* antiperovskite Sr3SnO [Pm-3m]: r²SCAN+rVV10 mean atomic volume 26.9 Å^3/atom
* Hf3Te5 [R-3m, rhombohedral]: r²SCAN+rVV10 mean atomic volume 29.3 Å^3/atom
* S2SeTi2 [Cc, monoclinic]: r²SCAN+rVV10 mean atomic volume 18.2 Å^3/atom
* Ag4BaO3 [R-3m, rhombohedral]: DFT-r2SCAN mean atomic volume 16.1 Å^3/atom
* MgTiO2 [P-1]: DFT-HSE06 mean atomic volume 9.7 Å^3/atom
* PtS2Sn [Cmcm, orthorhombic]: r²SCAN+rVV10 mean atomic volume 21.4 Å^3/atom
* AlLiSe4Ti [I-4, tetragonal]: HSEsol mean atomic volume 25.1 Å^3/atom
* CS2V2 [R-3m, rhombohedral]: DFT-r2SCAN mean atomic volume 14.1 Å^3/atom
* CrRuSbO7 [P1]: r²SCAN+U+rVV10 mean atomic volume 11.1 Å^3/atom
* As4Cu3Y2 [I4/mmm, tetragonal]: r²SCAN+rVV10 mean atomic volume 18.7 Å^3/atom
* NiSe [P4/nmm]: r²SCAN+rVV10 mean atomic volume 17.8 Å^3/atom [measured: NiSe (P63/mmc): volume 15.51 Å³/atom (diffraction)]
* S3Sn2Tl2 [I213, cubic]: r²SCAN+rVV10 mean atomic volume 30.9 Å^3/atom
* Co2IrSn [Cmcm, orthorhombic], spin-restricted: DFT-r2SCAN mean atomic volume 13.4 Å^3/atom
* YMnCo4 [F-43m]: revTPSS mean atomic volume 13.4 Å^3/atom
* K4FeTe3 [P-6m2]: DFT-r2SCAN mean atomic volume 46.8 Å^3/atom
* O7Si2W2 [C2/m, monoclinic]: DFT-HSE06 mean atomic volume 11.5 Å^3/atom
* As3ScSrZr [P21/m, monoclinic]: DFT-r2SCAN mean atomic volume 23.5 Å^3/atom
* BiPtS3 [P4/nmm, tetragonal]: r²SCAN+rVV10 mean atomic volume 19.4 Å^3/atom
* NiSnO3 (nickel stannate) [R-3, rhombohedral]: r²SCANh mean atomic volume 11.0 Å^3/atom
* CCaTaW [Cmcm, orthorhombic]: DFT-r2SCAN mean atomic volume 20.6 Å^3/atom
* AsB3O6 [R3, rhombohedral]: r²SCAN+rVV10 mean atomic volume 11.1 Å^3/atom
* Cu3P2Ti [R-3m, rhombohedral]: r²SCAN+rVV10 mean atomic volume 13.3 Å^3/atom
* MnSc2HfSe6 [R-3]: r²SCAN+rVV10 mean atomic volume 23.6 Å^3/atom
* AlB2FeRh4Sc2 [P4/mmm, tetragonal]: DFT-r2SCAN mean atomic volume 13.8 Å^3/atom
* BiCu4O3 [C2, monoclinic], spin-restricted: r²SCAN+rVV10 mean atomic volume 13.3 Å^3/atom
* ordered Ge0.5Si0.5Se2 [P-42m, tetragonal]: r²SCAN+rVV10 mean atomic volume 25.4 Å^3/atom
* Mn2Ti3N5 [R-3m]: DFT-r2SCAN mean atomic volume 9.9 Å^3/atom
* Ba2SmMgN3 [Pc]: DFT-r2SCAN mean atomic volume 19.9 Å^3/atom
* HfScSi [Ima2, orthorhombic]: DFT-r2SCAN mean atomic volume 19.2 Å^3/atom
* As2SSeTe [P21/m, monoclinic]: optB86b-vdW mean atomic volume 26.2 Å^3/atom
* Ga3NiO3 [Cm, monoclinic]: DFT-r2SCAN mean atomic volume 11.1 Å^3/atom
* CrNb6O4 [P4/mmm, tetragonal]: DFT-PBEsol mean atomic volume 13.0 Å^3/atom